DFT results

CaAuLi (Imm2)
functional: DFT (r2SCAN)
mean atomic volume: 21.9 Å^3/atom

1T-TiS2 (P-3m1), +2% uniaxial strain along [11-20], other dimensions held
functional: HSE06+D3(BJ)
computed E_g: 0.43 eV
measured: unstrained TiS2 (CdI2 type, P-3m1): band gap 0.3 eV (single crystal)

TiOs₂Si (Fm-3m)
functional: hybrid DFT (HSE06)
remark: without LO-TO splitting
maximum zone-center phonon frequency (no LO-TO splitting): 318 cm^-1

CsNaPbF₆ (P312)
functional: SevenNet-l3i5 (machine-learned potential)
polycrystalline shear modulus in the Voigt-Reuss-Hill approximation: 7.88 GPa
Hill-averaged Young's modulus: 20.27 GPa
single-crystal elastic constant C11: 31.21 GPa
single-crystal elastic constant C12: 15.14 GPa
single-crystal elastic constant C13: 9.34 GPa
single-crystal elastic constant C33: 18.97 GPa

AuLi (Pmma)
functional: RPA@r²SCAN
remark: doubtful: it includes the strain energy of another functional's geometry
heat of formation: -0.47 eV per atom

BaAgGa₃ (I4mm), (001) plane strained biaxially by +2.4%
functional: DFT (r2SCAN)
mean atomic volume: 23.6 Å^3/atom

NbGaF6 (P312)
functional: rMS-RPBEl
mean atomic volume: 21.1 Å^3/atom

Zr₄PdPt (P4/mmm)
functional: EAM (force field)
mean atomic volume: 21.0 Å^3/atom

2H-tungsten disulfide (P6₃/mmc), applied [11-20]–[0001] shear of +3.38%
functional: BEEF-vdW
remark: without LO-TO splitting
maximum zone-center phonon frequency (no LO-TO splitting): 426 cm^-1
measured: unstrained WS2 (P63/mmc): highest zone-centre phonon 438.3 cm⁻¹ (powder, 300 K, infrared reflectance)

Ga₃Al₂BN₆ (P3m1)
functional: hybrid DFT (HSE06)
heat of formation: -0.78 eV per atom

Au₅Cd (P-62m)
functional: DFT-LDA
remark: without LO-TO splitting
maximum zone-center phonon frequency (no LO-TO splitting): 182 cm^-1

Nb₆W (C2/m)
functional: r²SCAN+rVV10
DOS near E_F (about ±0.2 eV): 1.186 states/eV per atom

BePbZn₂S₄ (I-42m), keeping the BeHgZn₂S₄ lattice
functional: hybrid DFT (HSE06)
lowest ω_opt(Γ) (< 0 if imaginary): 24.39 cm^-1

TiIrCoAl (F-43m), on the lattice of HfIrCoAl
functional: hybrid DFT (HSE06)
lowest ω_opt(Γ) (< 0 if imaginary): 147.9 cm^-1

ordered Zn₀.₅Cd₀.₅P₂ (Pc)
functional: vdW-DF-C09
remark: doubtful
hole effective mass (harmonic mean over directions): 0.577 m0

Nb4GaSiN2 (P-6m2)
functional: PET-OMat-S (machine-learned potential)
heat of formation: -0.69 eV per atom